DFT results

We ran r²SCAN on PtNi$_{6}$ [C2/m, No. 12] and found that its formation enthalpy is -0.02 eV atom⁻¹.
We ran r²SCAN on Co$_{3}$Th [R-3m, No. 166] and found that its formation enthalpy is -0.07 eV atom⁻¹.
We ran r²SCAN on In2O3 [Pbcn] and found that its formation enthalpy is -1.81 eV atom⁻¹. In the lab, In2O3 (Ia-3) shows a formation enthalpy of -925.8 kJ/mol (298 K, Kubaschewski thermochemical tables).
We ran HSE on Cd2V2O7 [C2/m] and found that its formation enthalpy is -2.04 eV atom⁻¹.
We ran HSE06+D3 on Sn$_{2}$Ga$_{14}$Mg$_{12}$Se$_{21}$S$_{14}$ [P-3, No. 147] and found that its formation enthalpy is -1.05 eV atom⁻¹.
When Hf3Au4Sn4 [I-42m] is calculated with r²SCAN, the formation enthalpy is -0.43 eV atom⁻¹.
We ran r²SCAN on Zn$_{19}$Ni$_{10}$Ca [P-1, No. 2] and found that its formation enthalpy is -0.18 eV atom⁻¹.
We ran r²SCAN on ZrScN$_{2}$ [R-3m, No. 166] and found that its formation enthalpy is -2.10 eV atom⁻¹.
We ran r²SCAN on Zn$_{4}$Ru$_{30}$MgSi [P-1, No. 2] and found that its formation enthalpy is -0.02 eV atom⁻¹.
We ran r²SCAN on RuCuBa$_{2}$O$_{6}$ [P6$_{3}$/mmc, No. 194] and found that its formation enthalpy is -1.89 eV atom⁻¹.
When TaSeS [Pnma] (no spin) is calculated with r2SCAN+rVV10, the formation enthalpy is -1.07 eV atom⁻¹.
We ran r2SCAN+rVV10 on Ta$_{3}$TiHg$_{3}$TlO$_{14}$ [R-3m, No. 166] and found that its formation enthalpy is -2.18 eV atom⁻¹.
When Pd$_{5}$Ni$_{6}$Ge$_{6}$ [Cmm2, No. 35] is calculated with r²SCAN, the formation enthalpy is -0.38 eV atom⁻¹.
When GaCuCl$_{4}$ [P-42c, No. 112] is calculated with r2SCAN+rVV10, the formation enthalpy is -1.16 eV atom⁻¹.
When BiBeSrH [P-3m1, No. 164] is calculated with r²SCAN, the formation enthalpy is -0.57 eV atom⁻¹.
We ran r2SCAN+rVV10 on LiLu2AgO4 [P-3m1] and found that its formation enthalpy is -2.81 eV atom⁻¹.
When Na$_{2}$S$_{2}$O$_{7}$ [C2/c, No. 15] is calculated with r²SCAN, the formation enthalpy is -1.73 eV atom⁻¹. As measured, Na2S2O7 (P-1) has a formation enthalpy of -1.826 eV/atom (298 K).
We ran r2SCAN+rVV10 on In$_{2}$K$_{2}$Te$_{3}$ [Fmm2, No. 42] and found that its formation enthalpy is -0.71 eV atom⁻¹.
We ran r²SCAN on Ti3Si [Pm-3m] and found that its formation enthalpy is -0.44 eV atom⁻¹.
We ran HSE06+D3 on W$_{7}$S$_{30}$ [P1, No. 1] and found that its formation enthalpy is -0.48 eV atom⁻¹.
We ran r2SCANh on Sn$_{7}$Ga$_{16}$NiO$_{40}$ [P1, No. 1] and found that its formation enthalpy is -1.88 eV atom⁻¹.
When RuTiO$_{3}$ [R-3, No. 148] is calculated with r2SCAN+U+rVV10, the formation enthalpy is -2.13 eV atom⁻¹.
When Cu2Ga2W3MoO16 [P1] is calculated with HSE, the formation enthalpy is -1.84 eV atom⁻¹.
We ran r²SCAN on Hf$_{5}$H$_{4}$S$_{2}$ [I4/mmm, No. 139] and found that its formation enthalpy is -0.86 eV atom⁻¹.